crystal	symmetry	system	method	remark	result	experiment
monoclinic AgCNS	-	+4.5% shear strain between [010] and [100]	HSE06	-	calculated bandgap 3.59 eV	AgCNS (C2/c): band gap 3.4 eV (powder, nanostructure, diffuse reflectance)
ordered Sn₀.₄Si₀.₆	R3m	-	PET-OMat-S (machine-learned potential)	-	average lattice thermal conductivity at room temperature 33.38 W/mK; basal-plane (⊥ c) lattice thermal conductivity at room temperature 37.92 W/mK; lattice thermal conductivity κ_L along c at room temperature 24.31 W/mK; average κ_L at room temperature (isotopically pure) 37.60 W/mK	-
K₂Au₂Se₃S	Amm2	on the lattice of Rb2Au2Se3S	r²SCAN	-	softest optical mode frequency at q = 0 (negative if unstable) 14.31 cm-1	-
SrTiCl₆	R3̄m	-	PBEsol	without LO-TO splitting	ω_max(Γ) 341 cm-1	-
zinc-blende cadmium(II) telluride	F4̄3m	+2.25% shear strain between [001] and [110]	PET-MAD-S 1.6+D3(BJ) (machine-learned potential)	doubtful	average lattice thermal conductivity at room temperature 5.165 W/mK; average κ_L at room temperature (isotopically pure) 5.277 W/mK	unstrained CdTe (F-43m): thermal conductivity 7.5 W/(m K) (300 K)
V₂S	P4/nmm	-	PBEsol+DMFT	-	max. long-lived d moment (PM state) 0.207 μ_B; largest instantaneous d-shell magnetic moment 1.861 μ_B; quasiparticle mass enhancement 1.283	-
LiSnAs	P3m1	on the lattice of LiSnP	HSE06	-	calculated bandgap 0.44 eV	-
MoSi3C4	Cm	-	GFN1-xTB (tight binding)	-	DOS near E_F (about ±0.2 eV) 0.387 states/eV per atom	-
SnZn4Se5	Imm2	+0.5% biaxial strain in the (001) plane	PBEsol	doubtful	one-third of the trace of the high-frequency dielectric tensor 8.684; static refractive index n(0) averaged over directions 2.947	-
CsHgBiF6	P3	-	DD-RSH-CAM	-	calculated bandgap 6.19 eV	-
InGa₆N₇	R3m	-	PET-OMAD-S (machine-learned potential)	without LO-TO splitting	ω_max(Γ) 708 cm-1	-
Be₂CuGaS₄	I4̄2m	-	r²SCAN	without LO-TO splitting	ω_max(Γ) 557 cm-1	-